Calculations on In2Al4As3P3 (P3m1) (-1.5% biaxial strain in the (0001) plane) with optPBE-vdW yield a calculated minimum direct band gap of 1.038 eV.

With hybrid DFT (HSE06), we obtain for SrO (Pm-3m) (at 5 GPa) a calculated band gap of 4.29 eV. Experiment gives SrO (phase not stated) at ambient pressure a band gap of 5.7 eV (indirect, approximate).

With hybrid DFT (HSE06), we obtain for rock-salt YN (Fm-3m) (-0.75% uniaxial strain along [001]) a calculated band gap of 1.03 eV. In the lab, unstrained YN (Fm-3m) shows a band gap of 1.5 eV.

With DFT (r2SCAN), we obtain for CrSbF₆ (R-3) a magnetic moment per atom of 0.38 μ_B/atom.

With hybrid DFT (HSE06), we obtain for NaTiS₂ (P-3m1) an average volume per atom of 17.9 Å³/atom. In experiments on NaTiS2 (R-3m), the volume is 17.87 Å³/atom (diffraction).

Calculations on chalcopyrite ZnSiAs₂ (I-42d) ([001] axis strained uniaxially by +3.6%) with hybrid DFT (HSE06) yield an a of 5.563 angstrom, a c of 11.31 angstrom, a D_calc of 4.615 g/cm^3, an average nearest-neighbor distance of 2.400 angstrom, a shortest Zn–neighbor distance in the first coordination shell of 2.471 angstrom and a maximum distance from Zn to its first-shell neighbors of 2.471 angstrom. Experimentally, unstrained ZnSiAs2 (chalcopyrite, I-42d) has a = 5.61, c = 10.88 Å (298 K) and a density of 4.7 g/cm³.

Calculations on Ta5Sb (Cmmm) with DFT (LDA) yield an E_f of -0.02 eV atom⁻¹.

Calculations on Mo₃VSe₃Te₅ (P3m1) with MS1 yield a magnetic moment per atom of 0.08 μ_B/atom.